## PbZn5Te6 (P3m1, #156)
DFT (LDA) results
remark: doubtful: it includes the strain energy of another functional's geometry
formation energy per atom: -0.2 eV per atom

## LiCd2GaS4 (I-4), +3% biaxial strain in the (001) plane
HSEsol results
calculated min. direct gap: 2.644 eV

## CaAl2Se2S2 (P-4, #81)
DFT-HSE06 results
calculated min. direct gap: 4.579 eV

## AlSCl (R3m, #160), +1.6% uniaxial deformation along [11-20], cell otherwise fixed
HSE06+D3 results
average nearest-neighbor distance ⟨d_NN⟩: 2.152 Å
minimum first-shell distance around Al: 2.077 Å
longest Al–X distance (X = first-shell neighbor): 2.312 Å

## HfWO5 (Pm), +2% biaxial strain in the (001) plane, other dimensions held
DFT-PBEsol results
calculated min. direct gap: 1.600 eV

## W2CoAl3 (R-3m)
DFT-PBEsol results
N(E) within ~0.2 eV of E_F: 0.305 states/eV per atom

## orthorhombic CHN
rVV10 results
remark: doubtful: it relaxed to a cell whose proportions differ from the given one's by over 8%
formation energy per atom: 0.2 eV per atom

## LaPdAl (C2/m)
DFT-PBEsol results
N(E) within ~0.2 eV of E_F: 0.506 states/eV per atom
modulus of rigidity (Hill average): 32.84 GPa
E_VRH: 85.87 GPa
Poisson's ratio from the Hill-averaged bulk and shear moduli: 0.307
isotropic aggregate V_P: 4.191 km/s
speed of sound (shear waves, polycrystal): 2.210 km/s

## Mo7Al (Fm-3m)
DFT (LDA) results
remark: doubtful
N(E) within ~0.2 eV of E_F: 1.021 states/eV per atom

## LaPd2P (Cmmm, #65)
MACE-MPA-0 (machine-learned potential) results
cell volume per atom: 20 A^3/atom

## Fe3Cu5 (P2/m, #10), under 16 GPa
DFT-r2SCAN results
remark: doubtful
N(E) within ~0.4 eV of E_F: 0.660 states/eV per atom
maximum site-projected spin moment: 2.804 μ_B

## CaPbMo2O8 (I-4, #82)
r2SCAN50 results
calculated E_g: 6.6 eV

## Y2Sc2O (P4/mmm, #123)
MACE-MPA-0 (machine-learned potential) results
remark: without LO-TO splitting
highest phonon wavenumber at q = 0 (without LO–TO splitting): 310 cm^-1

## ScSb3Se4Te2 (Cm, #8), uniaxial strain ε = -1% along [010]
rev-vdW-DF2 results
calculated E_g: 0.4 eV

## K2FeRuO6 (R3m, #160), uniaxial strain ε = -1% along [0001]
DFT-HSE06 results
net magnetization: 0.2 μB/atom

## moganite (SiO2), uniaxial strain ε = +1.5% along [100]
DFT-r2SCAN results
calculated min. direct gap: 6.709 eV
observed: unstrained SiO2 (P42/mnm): optical gap 8.75 eV (single crystal, 290 K, optical absorption threshold)